* Ba$_{2}$La$_{4}$Sb$_{3}$O$_{2}$(101) surface in I4/mmm, #139, t$_{film}$ = 14.5 Å: HSE06 hybrid DFT theoretical band gap 0.00 eV
* ScPdCuSn(110) surface in F-43m, #216, t$_{film}$ = 9.1 Å: MVS theoretical band gap 0.00 eV
* NbV3As4Te4 in C2: DFT (PBEsol) theoretical band gap 0.00 eV
* PdCu$_{2}$Sn$_{2}$(11-20) surface in P-6m2, #187, t$_{film}$ = 8.8 Å: HSE06 hybrid DFT theoretical band gap 0.00 eV
* CaThBr$_{6}$ in Pmma, #51: HSE06 hybrid DFT theoretical band gap 3.27 eV
* Ba2TlPCl2 in P-6m2, (11-20) surface, 8.9 Å film: DFT-LDA theoretical band gap 0.39 eV
* orthorhombic SrCuO$_{2}$: r2SCAN+D3(BJ)-ATM theoretical band gap 0.00 eV; vs experimental value: band gap 1.42 eV (single crystal, 300 K, polarized absorption)
* Pb2CdS3 in Imm2: DFT (PBEsol) theoretical band gap 0.31 eV